Calculated properties

When AlB2-type VB2 is calculated with PBE+D3, the bulk modulus is 302 GPa. In the lab, it shows a bulk modulus of 262 GPa (high-pressure X-ray diffraction).
When α-TiPt is calculated with B3LYP, the Ti spin moment is 0.44 μB.
When Ge is calculated with HSE06+D3, the theoretical direct band gap is 1.07 eV.
When Au1 I1 Te1 (#14) (cell and ions relaxed in r2SCAN+rVV10) is calculated with HSE06 with spin-orbit coupling, the theoretical direct band gap is 1.30 eV. Experiment gives it an optical gap of 0.9 eV (approximate value, spectral reflectance).
We ran r²SCAN0 on zinc-blende AlP (F-43m) and found that its E_form is -0.80 eV/atom. As measured, AlP (F-43m) has a formation enthalpy of -166.5 kJ/mol (single crystal, 298 K).
We ran DFT (PBEsol) on O7 Re2 (#19) and found that its theoretical direct band gap is 2.80 eV.
We ran DFT-LDA on Sr2SnS3F2 (Pnma) and found that its atomic volume is 19.5 Å3/atom. As measured, it has a volume of 20.79 Å³/atom (diffraction).
When hcp Ru (P63/mmc) is calculated with SCAN, the bulk modulus is 356 GPa. Experiment gives it a bulk modulus of 320.8 GPa (300 K).
When NbRh3 (Pm-3m) is calculated with r²SCAN+rVV10, the atomic volume is 14.3 Å3/atom. Experiment gives NbRh3 (Pm-3m) a volume of 14.34 Å³/atom (diffraction).
When calcite-type FeCO3 is calculated with r²SCANh, Reuss's bound, as under hydrostatic pressure, the bulk modulus is 123 GPa. Measurements on it find a bulk modulus of 123.7 GPa (siderite, adiabatic).
We ran HSE06+D3 on BiCuOSe (P4/nmm) and found that its lattice parameter a is 3.866 Å and its unit-cell parameter c is 8.772 Å. Experiment gives it a = 3.927, c = 8.928 Å (tetragonal ZrCuSiAs type, ceramic, 300 K, powder XRD).
When Al1 C3 Ta4 (#194) is calculated with vdW-DF2 (remark: without LO-TO splitting), the highest Γ-point phonon frequency is 652 cm-1. When Al1 C3 Ta4 (P63/mmc) is measured, the highest zone-centre phonon is 685 cm⁻¹ (α, highest Raman-active mode, E1g, Raman spectroscopy).